Formula; Space group; System; Method; Remark; Result; experiment
AlTi2N; P6_3/mmc; -; PBE; -; average DOS within approximately ±0.2 eV of the Fermi level 0.462 states/eV per atom; -
VHfGe2; P4/mmm; -; r2SCAN; not the ground state; "average DOS within approximately ±0.2 eV of the Fermi level 0.451 states/eV per atom; average Fermi velocity 2.975 10⁵ m/s; DOS spin polarization near EF 51.71 %; maximum local spin moment 1.387 μB"; -
W; Im-3m; -2% biaxial strain in the (111) plane; r2SCAN; -; "average DOS within approximately ±0.2 eV of the Fermi level 0.403 states/eV per atom; average Fermi velocity 8.697 10⁵ m/s; Drude plasma energy ħω_p averaged over directions 7.758 eV; intraband plasma frequency ωp (E ∥ ab) 7.762 eV; unscreened plasma frequency along c 7.751 eV; directionally averaged resistivity–mean free path product 8.509 10⁻¹⁶ Ω m²"; "W (Im-3m): product of resistivity and mean free path 10.1 10⁻¹⁶ Ω m² (film, by Fuchs' model, Fuchs-Sondheimer fit of resistivity against thickness); unstrained W (Im-3m): plasma energy 7 eV (infrared surface-wave interferometry), plasma energy 6.41 eV (Drude fit by eye to infrared optical constants)"
hexagonal nickel(II) sulfide; -; uniaxial [1-100] strain of -0.8%; LDA; -; "average DOS within approximately ±0.2 eV of the Fermi level 0.597 states/eV per atom; strain energy 0.255 meV per atom; axial stress under uniaxial loading (tensile positive) -0.758 GPa"; -
perovskite-type Rh3LaB; -; -; r2SCAN; -; average DOS within approximately ±0.2 eV of the Fermi level 0.717 states/eV per atom; -
hexagonal close-packed yttrium; -; -; LDA; -; "average DOS within approximately ±0.2 eV of the Fermi level 1.909 states/eV per atom; average Fermi velocity 2.656 10⁵ m/s"; -
fcc titanium; -; +1.6% (111) biaxial strain; optB86b-vdW; -; "average DOS within approximately ±0.2 eV of the Fermi level 1.716 states/eV per atom; average Fermi velocity 3.424 10⁵ m/s; Drude plasma energy ħω_p averaged over directions 5.827 eV; intraband plasma frequency ωp (E ∥ ab) 5.871 eV; unscreened plasma frequency along c 5.738 eV; directionally averaged resistivity–mean free path product 5.467 10⁻¹⁶ Ω m²"; unstrained Ti (P63/mmc): plasma energy 2.52 eV (Drude fit by eye to infrared optical constants)
NiCuRu2; P3m1; lattice parameters set to Ru2IrNi values; PBE; -; "average DOS within approximately ±0.2 eV of the Fermi level 1.151 states/eV per atom; average Fermi velocity 3.008 10⁵ m/s"; -
Co2YB2; I4/mmm; -; r²SCAN+rVV10; -; average DOS within approximately ±0.2 eV of the Fermi level 0.308 states/eV per atom; -
TaW3; P4_2/mmc; -; PBEsol; -; "average DOS within approximately ±0.2 eV of the Fermi level 0.643 states/eV per atom; isotropic shear modulus μ (Hill approximation) 113.2 GPa; VRH-averaged elastic modulus E 300.3 GPa; elastic stiffness constant C11 560.9 GPa; elastic stiffness constant C12 158.6 GPa; elastic stiffness constant C13 159.6 GPa"; -
fluorite-type Ga2Pt; -; -2% (110) biaxial strain; PBE; -; "average DOS within approximately ±0.2 eV of the Fermi level 0.413 states/eV per atom; average Fermi velocity 9.805 10⁵ m/s; direction-averaged in-plane stress σip (positive for tension) -3.406 GPa"; -
AlAg2Sc; Fm-3m; -; PBEsol; -; "average DOS within approximately ±0.2 eV of the Fermi level 0.399 states/eV per atom; average Fermi velocity 6.047 10⁵ m/s; isotropic shear modulus μ (Hill approximation) 32.36 GPa; VRH-averaged elastic modulus E 88.22 GPa; elastic stiffness constant C11 124.1 GPa; elastic stiffness constant C12 98.80 GPa"; -
LaB6; Pm-3m; -; r2SCAN; -; average DOS within approximately ±0.2 eV of the Fermi level 0.125 states/eV per atom; -
TaW2Mo; F-43m; -; PBEsol; -; "average DOS within approximately ±0.2 eV of the Fermi level 0.414 states/eV per atom; average Fermi velocity 7.617 10⁵ m/s; isotropic shear modulus μ (Hill approximation) 127.9 GPa; VRH-averaged elastic modulus E 333.8 GPa; elastic stiffness constant C11 490.9 GPa; elastic stiffness constant C12 182.3 GPa"; -
Mo2CGe; P6_3/mmc; -; PBEsol; -; average DOS within approximately ±0.2 eV of the Fermi level 0.556 states/eV per atom; -
Rh; Fm-3m; at 20 GPa; r2SCAN; -; "average DOS within approximately ±0.2 eV of the Fermi level 1.127 states/eV per atom; average Fermi velocity 6.870 10⁵ m/s"; -
HfTi2CN2; P3m1; -; LDA; -; average DOS within approximately ±0.2 eV of the Fermi level 0.356 states/eV per atom; -
Ru2TaTi; P4/mmm; -; PBE; -; "average DOS within approximately ±0.2 eV of the Fermi level 0.810 states/eV per atom; average Fermi velocity 3.046 10⁵ m/s"; -
WGeC2; R3m; -; LAK; -; "average DOS within approximately ±0.2 eV of the Fermi level 0.329 states/eV per atom; average Fermi velocity 4.294 10⁵ m/s"; -
Ru2YSi2; I4/mmm; -; LDA; -; average DOS within approximately ±0.2 eV of the Fermi level 0.504 states/eV per atom; -
PtTe; P63/mmc; on the lattice of ZrTe; vdW-DF-cx; doubtful; "average DOS within approximately ±0.2 eV of the Fermi level 0.782 states/eV per atom; average Fermi velocity 4.865 10⁵ m/s"; -
CoNiSi4; P4/mmm; -; PBE; -; average DOS within approximately ±0.2 eV of the Fermi level 0.198 states/eV per atom; -
AuLaGe; P6_3mc; at 2 gigapascals; r2SCAN; doubtful; average DOS within approximately ±0.2 eV of the Fermi level 0.172 states/eV per atom; -
3R-CaSi2; R-3m; -; r2SCAN; -; "average DOS within approximately ±0.2 eV of the Fermi level 0.189 states/eV per atom; average Fermi velocity 4.024 10⁵ m/s; Drude plasma energy ħω_p averaged over directions 2.077 eV; intraband plasma frequency ωp (E ∥ ab) 1.809 eV; unscreened plasma frequency along c 2.529 eV; directionally averaged resistivity–mean free path product 49.76 10⁻¹⁶ Ω m²"; -
δ′-Al3Li; -; lattice parameters set to ScAl3 values; WC; -; "average DOS within approximately ±0.2 eV of the Fermi level 0.333 states/eV per atom; average Fermi velocity 11.53 10⁵ m/s"; -
anti-NiAs-type niobium nitride; -; -2.4% (0001) biaxial strain; revPBE; -; "average DOS within approximately ±0.2 eV of the Fermi level 0.175 states/eV per atom; average Fermi velocity 4.526 10⁵ m/s"; -
AlRu2Mo; P4/mmm; -; BLYP; -; "average DOS within approximately ±0.2 eV of the Fermi level 0.665 states/eV per atom; average Fermi velocity 3.827 10⁵ m/s"; -
Cu2TaHf; P-6m2; -; vdW-DF-cx; -; "average DOS within approximately ±0.2 eV of the Fermi level 0.823 states/eV per atom; average Fermi velocity 2.880 10⁵ m/s"; -
L21-AlNi2Ti; -; -; r2SCAN; -; "average DOS within approximately ±0.2 eV of the Fermi level 0.817 states/eV per atom; average Fermi velocity 3.241 10⁵ m/s"; -
D022 Pd3Nb; I4/mmm; -; PBEsol; -; "average DOS within approximately ±0.2 eV of the Fermi level 0.466 states/eV per atom; average Fermi velocity 4.586 10⁵ m/s; isotropic shear modulus μ (Hill approximation) 96.04 GPa; VRH-averaged elastic modulus E 252.8 GPa; elastic stiffness constant C11 309.8 GPa; elastic stiffness constant C12 201.2 GPa"; -
AlB2-type TaB2; P6/mmm; -; PBE; -; "average DOS within approximately ±0.2 eV of the Fermi level 0.354 states/eV per atom; average Fermi velocity 8.467 10⁵ m/s"; -
AlB2-type scandium diboride; -; at 6 gigapascals; r2SCAN; -; "average DOS within approximately ±0.2 eV of the Fermi level 0.275 states/eV per atom; average Fermi velocity 6.391 10⁵ m/s; Drude plasma energy ħω_p averaged over directions 5.677 eV; intraband plasma frequency ωp (E ∥ ab) 5.816 eV; unscreened plasma frequency along c 5.388 eV; directionally averaged resistivity–mean free path product 10.34 10⁻¹⁶ Ω m²"; -